Within PBE+D3(BJ), In₄S₃Se₃ (P2/m) is found to have a formation enthalpy of -0.6 eV per atom.
Pb₂ZrTiO₆ (Amm2) was studied in DFT-PBEsol, where its formation enthalpy equals -2.5 eV per atom.
Within SevenNet-0 (machine-learned potential), Hf₂Pd₃AlCl₂ (I4̄m2) (remark: doubtful: it includes the strain energy of another functional's geometry) is found to have a formation enthalpy of -0.9 eV per atom.
Sc3In2N5 (C2/m) was studied in DFT-PBE, where its formation enthalpy equals -1.0 eV per atom.
La₂FeTiS₆ (Fm3̄m) was studied in DFT-PBE, where its formation enthalpy equals -1.4 eV per atom.
CsRbPbBrI5 (Imm2) was studied in DFT-r2SCAN (remark: doubtful: it includes the strain energy of another functional's geometry), where its formation enthalpy equals -1.2 eV per atom.
Within PBE+U, Be2EuSm4Zn3 (P4/mmm) is found to have a formation enthalpy of -0.1 eV per atom.
Within MACE-MPA-0 (machine-learned potential), Li2NbOsN6 (R-3) is found to have a formation enthalpy of 0.2 eV per atom.
cubic GeS (Fm3̄m) was studied in SevenNet-0 (machine-learned potential), where its formation enthalpy equals -0.1 eV per atom. In the lab, GeS (Pnma) shows a formation enthalpy of -69 kJ/mol (298 K).
Within DFT-PBEsol, FePt₂Ni (P4/mmm) (remark: doubtful: it includes the strain energy of another functional's geometry) is found to have a formation enthalpy of -0.2 eV per atom.
Within DFT (LDA), MgGe₂ZrO₅ (P3m1) (remark: doubtful: it includes the strain energy of another functional's geometry) is found to have a formation enthalpy of -2.3 eV per atom.
Within DFT-PBEsol, Zr3Sn (Fm-3m) is found to have a formation enthalpy of -0.3 eV per atom.
W6RhPt (P4/mmm) was studied in DFT-PBE (remark: doubtful: it includes the strain energy of another functional's geometry), where its formation enthalpy equals 0.1 eV per atom.
Within SevenNet-0 (machine-learned potential), Ba₃Mg₂ZnB₃O₉F₃ (R3) is found to have a formation enthalpy of -2.9 eV per atom.
Li6CTe (P-6m2) was studied in SCAN, where its formation enthalpy equals -0.2 eV per atom.
Ge2ZrTiO6 (P4mm) was studied in DFT (LDA), where its formation enthalpy equals -2.5 eV per atom.
Within DFT-r2SCAN, NbTiO₄ (Cmmm) is found to have a formation enthalpy of -3.0 eV per atom.
Within DFT-PBEsol, Cu2Cl3 (R-3c) is found to have a formation enthalpy of -0.5 eV per atom.
B2 MgAg was studied in DFT-r2SCAN, where its formation enthalpy equals -0.2 eV per atom. Measurements on it find a formation enthalpy of -36.9 kJ/mol (273 K, tin solution calorimetry).
In₂ClBr (Amm2) was studied in DFT-PBE, where its formation enthalpy equals -0.8 eV per atom.
Within DFT-PBEsol, Cs₂LiGaCl₆ (R3̄m) is found to have a formation enthalpy of -1.7 eV per atom.
Within MACE-MPA-0 (machine-learned potential), Sc₃AlN₄ (P2/c) is found to have a formation enthalpy of -1.7 eV per atom.
α-Pb3V2O8 (C2) was studied in DFT-PBE (remark: doubtful: it includes the strain energy of another functional's geometry), where its formation enthalpy equals -1.9 eV per atom. Experimentally, Pb3V2O8 (P21/c) has a formation enthalpy of -2374 kJ/mol (298 K).
CdSnO₂ (P4mm) was studied in vdW-DF-cx (remark: doubtful: it relaxed to a cell whose proportions differ from the given one's by over 8%), where its formation enthalpy equals -1.2 eV per atom.
Within DFT (LDA), Ta₂Mo₂SeTe₇ (P3m1) (remark: doubtful: it includes the strain energy of another functional's geometry) is found to have a formation enthalpy of -0.4 eV per atom.
Within DFT (LDA), Hf₃Ta₂Se₈Te₂ (P3m1) (remark: doubtful: it includes the strain energy of another functional's geometry) is found to have a formation enthalpy of -1.0 eV per atom.
Within DFT-r2SCAN, CaAl₂ZrO₆ (R32) (remark: doubtful: it includes the strain energy of another functional's geometry) is found to have a formation enthalpy of -3.4 eV per atom.
Within RPBE, PbAl₂TiO₆ (P4/mmm) (remark: doubtful: it includes the strain energy of another functional's geometry) is found to have a formation enthalpy of -1.9 eV per atom.
Al6N5P (P3m1) was studied in PBE+D4 (remark: doubtful: it includes the strain energy of another functional's geometry), where its formation enthalpy equals -1.2 eV per atom.
Within DFT-PBEsol, HfTaN₂ (P6̄m2) is found to have a formation enthalpy of -1.5 eV per atom.
Ti₄ZnPbC₂ (P6̄m2) was studied in DFT-PBE, where its formation enthalpy equals -0.6 eV per atom.
Within DFT-PBEsol, Mg₃Zn₃S₅Se (P3m1) is found to have a formation enthalpy of -1.1 eV per atom.